Calculated properties

## As<sub>4</sub>Se<sub>4</sub>Br<sub>3</sub>Cl in Cm
rVV10 results
remark: without LO-TO splitting
highest-frequency Γ mode without LO–TO splitting: 256 cm-1

## AgPbSeF in P4/nmm, under biaxial strain of -1.5% in the (001) plane, other dimensions fixed
r²SCAN results
remark: without LO-TO splitting
highest-frequency Γ mode without LO–TO splitting: 265 cm-1

## ZrCu2Sn2 in I4/mmm
GGA-PBEsol results
remark: without LO-TO splitting
highest-frequency Γ mode without LO–TO splitting: 224 cm-1

## SiGe in Pmma
GGA-PBEsol results
remark: without LO-TO splitting
highest-frequency Γ mode without LO–TO splitting: 479 cm-1
lab value: Si0.5Ge0.5 (diamond-type random alloy, Fd-3m): highest zone-centre phonon 490 cm⁻¹ (film, 300 K, Raman scattering)

## TaPt<sub>2</sub> in I4/mmm
LDA results
remark: without LO-TO splitting
highest-frequency Γ mode without LO–TO splitting: 181 cm-1

## Cd4SSe2Te in Pmm2
MACE-MPA-0 (machine-learned potential) results
remark: without LO-TO splitting
highest-frequency Γ mode without LO–TO splitting: 238 cm-1

## ZrGa<sub>2</sub> in P6/mmm, sheared by +3% between the [0001] and [11-20] axes
HSE results
remark: without LO-TO splitting
highest-frequency Γ mode without LO–TO splitting: 301 cm-1

## Ge<sub>3</sub>Si<sub>2</sub> in R-3m
PET-OMat-S (machine-learned potential) results
remark: without LO-TO splitting
highest-frequency Γ mode without LO–TO splitting: 456 cm-1

## B<sub>5</sub>PAsSb<sub>3</sub> in R3m, -1.5% (10-10) biaxial strain
r²SCAN results
remark: without LO-TO splitting
highest-frequency Γ mode without LO–TO splitting: 780 cm-1

## LaNiP in I4<sub>1</sub>md, cell parameters taken from LaNiAs
HSE results
remark: without LO-TO splitting
highest-frequency Γ mode without LO–TO splitting: 273 cm-1

## Ga<sub>2</sub>Se<sub>2</sub>Te in Immm
HSE results
remark: without LO-TO splitting
highest-frequency Γ mode without LO–TO splitting: 234 cm-1

## orthorhombic GdScO<sub>3</sub>
GGA-PBEsol results
remark: without LO-TO splitting
highest-frequency Γ mode without LO–TO splitting: 654 cm-1
lab value: highest zone-centre phonon 669 cm⁻¹ (single crystal, polarized Raman scattering at room temperature)

## NaInO<sub>2</sub> in R3m
GGA-PBEsol results
remark: without LO-TO splitting
highest-frequency Γ mode without LO–TO splitting: 476 cm-1

## LaInSe2 in Pmn21
HSE results
remark: without LO-TO splitting
highest-frequency Γ mode without LO–TO splitting: 202 cm-1

## Cu<sub>2</sub>HgTiSe<sub>2</sub>Te<sub>2</sub> in Fmm2
r²SCAN results
remark: without LO-TO splitting
highest-frequency Γ mode without LO–TO splitting: 313 cm-1

## Hg<sub>5</sub>S<sub>2</sub>Se<sub>3</sub> in R3m
Stillinger-Weber (force field) results
remark: without LO-TO splitting
highest-frequency Γ mode without LO–TO splitting: 339 cm-1

## VRh in Cmmm, +1.5% biaxial strain in the (100) plane
r²SCAN results
remark: without LO-TO splitting
highest-frequency Γ mode without LO–TO splitting: 330 cm-1

## LiSnP in P63mc
GGA-PBEsol results
remark: without LO-TO splitting
highest-frequency Γ mode without LO–TO splitting: 302 cm-1

## Mg<sub>5</sub>CdS<sub>2</sub>Se<sub>2</sub>Te<sub>2</sub> in P1, cell parameters taken from Mg<sub>5</sub>ZnS<sub>2</sub>Se<sub>2</sub>Te<sub>2</sub>
r²SCAN results
remark: without LO-TO splitting
highest-frequency Γ mode without LO–TO splitting: 357 cm-1

## RhAu in I4<sub>1</sub>/amd
r²SCAN results
remark: without LO-TO splitting
highest-frequency Γ mode without LO–TO splitting: 189 cm-1

## Pd<sub>3</sub>Au in I4/mmm, under biaxial strain of -2.25% in the (100) plane, other dimensions fixed
GGA-PBEsol results
remark: without LO-TO splitting
highest-frequency Γ mode without LO–TO splitting: 238 cm-1

## YPt<sub>3</sub>P in P4mm, -2% (001) biaxial strain
GGA-PBEsol results
remark: without LO-TO splitting
highest-frequency Γ mode without LO–TO splitting: 457 cm-1

## PtTiNb2S8 in P3m1, -1.2% biaxial strain in the (0001) plane
r2SCAN+D3(BJ) results
remark: without LO-TO splitting
highest-frequency Γ mode without LO–TO splitting: 411 cm-1

## Nb2RuNiSn2 in I-42d
GGA-PBEsol results
remark: without LO-TO splitting
highest-frequency Γ mode without LO–TO splitting: 249 cm-1